Simulation summary

Formula  Space group  experiment  Functional  Calculated band-gap energy [eV]
BiNiO2F  P4mm  -  HSE06 hybrid DFT  1.94
hexagonal Ti<sub>3</sub>CuC<sub>2</sub>  #194  -  r2SCAN meta-GGA  0.00
monoclinic Rb<sub>3</sub>LiMn<sub>2</sub>ScF<sub>11</sub>  #12  -  r²SCAN+U  4.43
monoclinic Bi<sub>2</sub>Se<sub>3</sub>  #12  Bi2Se3 (tetradymite, R-3m): band gap 0.27 eV (298 K)  r²SCAN+rVV10  0.60
trigonal Ag<sub>7</sub>BiGe<sub>3</sub>O<sub>12</sub>  #149  -  r²SCAN+rVV10  0.00
MnAl2VS5  P2/m  -  HSE06 hybrid DFT  1.80
trigonal SnAsS  #164  -  HSE06 hybrid DFT  0.00
monoclinic BaS<sub>3</sub>O<sub>9</sub>  #13  -  HSE06 hybrid DFT  4.57
orthorhombic Sr<sub>3</sub>RhO<sub>5</sub>  #62  -  r2SCAN meta-GGA  0.35
Pb3ZrO5  I4mm  -  r²SCAN+rVV10  2.58
Cs4Cu5Al3F24  C2/m  -  r²SCAN+U  1.06
Cs3Eu2Cl9  P-3m1  -  HSE06 hybrid DFT  2.22
monoclinic AgGaSn<sub>2</sub>Bi<sub>4</sub>  #8  -  r²SCAN+rVV10  0.00
tetragonal Y<sub>3</sub>RuSb<sub>4</sub>  #129  -  r²SCAN+rVV10  0.00
Rb2GeF6  I-42m  -  r2SCAN meta-GGA  2.27
ZnAl2Se4  Fd-3m  ZnAl2Se4 (I-4): band gap 3.52 eV (13 K, optical energy gap)  HSE06 hybrid DFT  2.50